Simulation summary

Calculations on tetragonal YScN2 (space group P4/nmm, tetragonal) with HSE06 hybrid DFT yield a calculated smallest direct gap of 1.045 eV.
With DFT (PBEsol), we obtain for the (010) surface of M'-YTaO4 (space group P2/c) (16.3 Å film) a nearest-neighbor distance averaged over all atoms of 1.966 angstrom, an extent of the slab's atomic coordinates along the surface normal of 15.43 angstrom and a separation of the closest pair of atoms of 1.845 angstrom.
With DFT-LDA, we obtain for a (11-20)-oriented surface of hexagonal RuIr (space group P-6m2, hexagonal) (slab thickness = 6.8 Å) (remark: doubtful: it includes the strain energy of another functional's geometry) a surface energy σ of 4.2 J/m^2.
Calculations on a (10-10)-oriented surface of wurtzite GaP (slab thickness = 10.1 Å) with DFT (PBE) yield a nearest-neighbor distance averaged over all atoms of 2.338 angstrom, an extent of the slab's atomic coordinates along the surface normal of 8.283 angstrom and a separation of the closest pair of atoms of 2.272 angstrom.
Calculations on a (110)-oriented surface of tetragonal ordered Sr0.5Ca0.5 (space group P4/mmm, tetragonal) (slab thickness = 14.4 Å) with PET-OMAD-S+D3(BJ) (machine-learned potential) yield a surface energy σ of 0.5 J/m^2.
Calculations on a sheet of WMoSe4 (space group C2/m) (2 layers) with DFT-LDA yield an E_vac − E_VBM of 5.3 eV.
When CsMnP (P4/nmm) is measured, the ordered moment is 3.55 μB (for Mn, at 5 K, by neutron diffraction, on a powder). With DFT (PBEsol), we obtain for tetragonal CsMnP (space group P4/nmm, tetragonal) a DOS near EF (about ±0.2 eV) of 0.869 states/eV per atom, a spin polarisation near the Fermi level of -51.82 % and a largest on-site spin moment of 1.634 μB.
Calculations on the (0001) surface of Rh2O3 (space group R-3c) (6.9 Å film) with DFT (PBEsol) yield an E_vac − E_VBM of 4.9 eV.
Calculations on a neutral N vacancy defect (VN) (site 4 of 8) in monoclinic SnGe3Si2N8 (space group Pm, monoclinic) (28 atoms per supercell) with r2SCAN meta-GGA (remark: doubtful) yield a total magnetization of the cell of 0.500 μB and a largest on-site spin moment of 0.032 μB.
Calculations on monoclinic In6Se5S (space group Cm, monoclinic) with PBE+D3(BJ) yield a volume of 25 Å3/atom.
In the lab, In0.5Al0.5P (zincblende random alloy, F-43m) shows a smallest direct gap of 2.6 eV (film, low-temperature optical absorption). With PBE0@PBE, we obtain for a (11-20)-oriented surface of CuPt-type In0.5Al0.5P (slab thickness = 4.0 Å) a calculated smallest direct gap of 3.598 eV.
With DFT (PBEsol), we obtain for a neutral Rb vacancy in vacancy-ordered double perovskite Rb2PtCl6 (space group Fm-3m) (36-atom cell) a mean radial shift ⟨Δr⟩ of the defect's first neighbours (negative if inward) of 0.043 angstrom and a max. displacement of host atoms of 0.049 angstrom.
With DFT-LDA, we obtain for Au on the Ge site (AuGe) in alpha-GeTe (doped at 1 in 16, biaxially strained by -1.5% in the (0001) plane) (remark: doubtful: it includes the strain energy of another functional's geometry) an energy of substitution of 0.3 eV.
Calculations on the (100) surface of Fe2Co5 (space group C2/m) (8.1 Å film) with DFT (PBE) (remark: doubtful: it includes the strain energy of another functional's geometry) yield a surface energy σ of 2.3 J/m^2.
Calculations on tetragonal ordered W0.5Mo0.5O3 (space group P4cc, tetragonal) with SevenNet-l3i5 (machine-learned potential) yield a volume of 14 Å3/atom.
Calculations on Au on the Ga site (AuGa) in trigonal SrGaAl2Si (space group P-3m1, trigonal) (1/8 substitution) with r2SCAN+SOC yield a DOS near EF (about ±0.4 eV) of 0.305 states/eV per atom.